Calculated properties

compound; symmetry; case; experiment; theory; remark; energy of formation [eV per atom]
Na2Ti3O7; P21/m; -; formation enthalpy = -3489.5 kJ/mol (298 K); BEEF-vdW, with its ensemble's spread; -; -2.8
cubic Laves phase GdIr2; -; -; formation enthalpy = -210 kJ/mol (powder, direct synthesis calorimetry); PET-OMATPES (a learned potential that was trained on r²SCAN), at its own relaxed structure and not DFT's; -; -0.8
fluorite TbO2; -; 4f electrons treated as valence; formation enthalpy = -971.52 kJ/mol (fluorite, 298.15 K); revPBE; -; -2.9
spinel ZnCr2O4; -; -; formation enthalpy = -1550 kJ/mol (298 K, thermochemical tables); r2SCAN meta-GGA; -; -2.3
orthorhombic GeS; Pnma; -; formation enthalpy = -69 kJ/mol (298 K); RPBE; it relaxed far from the starting structure; -0.2
α-MnS; Fm-3m; -; formation enthalpy = -51.2 kcal/mol (α, 298 K); RPBE; -; -0.6
C15 ZrFe2; -; -; formation enthalpy = -75 kJ/mol, or -0.26 eV/atom; r²SCAN+D4; -; -0.2
NaOsO3; Pnma; -; -; r²SCAN0; -; -1.4
Na2Zn3(SeO3)4; C2/c; -; -; optB86b-vdW; -; -1.3
Na3AlF6; P21/c; -; formation enthalpy = -3305.4 kJ/mol (298 K); r²SCAN+D3; -; -3.4
Bi2MnTe4; R-3m; -; -; r2SCAN meta-GGA; -; -0.3
Tm2S3; Ia-3; -; -; HSE06 hybrid DFT; -; -2.3
chalcopyrite AgGaTe2; -; -; formation enthalpy = -140.2 kJ/mol; r²SCAN+rVV10, corrected for spin-orbit coupling; -; -0.3
BaFeSi4O10; P4/ncc; -; -; RPBE; -; -2.5
tolbachite (CuCl2); C2/m; -; formation enthalpy = -0.7604 eV/atom (298 K); optB88-vdW; -; -0.7
Ba3Gd2P4S16; Pbcn; -; -; r²SCAN+D3; -; -1.4
FeOCl; Pmmn; -; formation enthalpy = -414.2 kJ/mol, or -1.431 eV/atom (powder, 298 K, calorimetry); PBE+U; -; -1.4
Bi7O5F11; C2; -; -; HSE06+D3; -; -2.1
NiNb2O6; Pbcn; -; -; optB86b-vdW; -; -2.4
B2 YAu; Pm-3m; -; -; r2SCAN meta-GGA; -; -0.9
Li2ZrF6; P-31m; -; -; PBE+D3; -; -3.5
DyNiSb; F-43m; -; -; DFT (PBE); -; -0.9
CsCl-type TmCd; -; -; -; vdW-DF2; -; -0.2
tetragonal Ta5Si3; -; -; formation enthalpy = -76 kcal/mol (298 K); r²SCAN, corrected for spin-orbit coupling; -; -0.7